compound; symmetry; case; experiment; theory; result
MoW3S8; R3m; -2.25% biaxial strain in the (0001) plane, other dimensions held; Mo0.25W0.75S2 (alloy, P63/mmc): band gap 2.27 eV (1 layer, 300 K, scanning tunnelling spectroscopy); GLLB-SC; calculated smallest direct gap 1.862 eV
rutile iron(II) fluoride; #136; -; ordered moment 4 μB (for Fe, 23 K); hybrid DFT (HSE06); "calculated smallest direct gap 3.927 eV; highest spin magnetic moment among all atomic sites 3.725 μB"
SnGeSi6; #160; -; -; hybrid DFT (HSE06); calculated smallest direct gap 0.757 eV
InGaTe2; #187; -; -; HSE06@PBE; calculated smallest direct gap 0.750 eV
tin dioxide; #180; -; SnO2 (P42/mnm): band gap 3.3 eV (powder, diffuse-reflectance absorption edge); DFT (r2SCAN); calculated smallest direct gap 2.407 eV
BaNb2Bi2O11; R-3m; -; -; DFT (PBEsol); calculated smallest direct gap 0.734 eV
lanthanum lutetium oxide; #156; +1.5% equibiaxial strain in (0001), other strain components zero; unstrained LaLuO3 (perovskite, Pnma): optical gap 5.6 eV; PBE+D3(BJ); calculated smallest direct gap 4.275 eV
BaSrHfPbO6; #25; -; -; HSE03; calculated smallest direct gap 2.761 eV
In4Se3S; #156; -; -; PBE+D3(BJ); calculated smallest direct gap 0.398 eV
KAg2AsO4; #121; -; -; HSE06@PBE; calculated smallest direct gap 2.634 eV
Ga3Se2S; -; sheet; -; PBE0@PBE; calculated smallest direct gap 3.775 eV
Ge3Si7; R3m; -; -; DFT-LDA; calculated smallest direct gap 1.128 eV
YAlN2; P3m1; -; -; DFT (PBE); calculated smallest direct gap 2.452 eV
GeTiO3; #99; -; -; GW (G0W0@PBE); calculated smallest direct gap 4.326 eV
SnHfSiO6; #3; -1.5% uniaxial strain parallel to [010]; -; HSE06@PBE; calculated smallest direct gap 5.385 eV
BaCaZr2O6; Pm; -; -; DFT (PBE); calculated smallest direct gap 3.499 eV
InGaSSe; #187; -; -; HSE06@PBE; calculated smallest direct gap 1.304 eV
Sn4S5Se3; #160; (0001)-plane biaxial strain: +0.8%; unstrained SnS1.25Se0.75 (alloy, P-3m1): optical gap 1.71 eV (300 K, piezoreflectance); HSE06@PBE; calculated smallest direct gap 1.319 eV
Ga3P2As; P3m1; +3% shear strain between [11-20] and [0001]; -; DFT (PBEsol); calculated smallest direct gap 1.134 eV
ScAlN2; #123; (100)-plane biaxial strain: -2.4%; -; GLLB-SC; calculated smallest direct gap 1.971 eV
Al2PAs; #160; (0001)-plane biaxial strain: +3%; -; GLLB-SC; calculated smallest direct gap 2.946 eV
indium(I) chloride; -; isolated sheet, lattice fixed to that of InBr; -; DFT (PBE); calculated smallest direct gap 2.909 eV
Ce2ZrO6; #139; -; -; HSE03; calculated smallest direct gap 3.288 eV
MgZn2O3; #156; -; MgZn2O3 (alloy, P63mc): band gap 3.99 eV (film, optical transmission); TPSS; calculated smallest direct gap 1.310 eV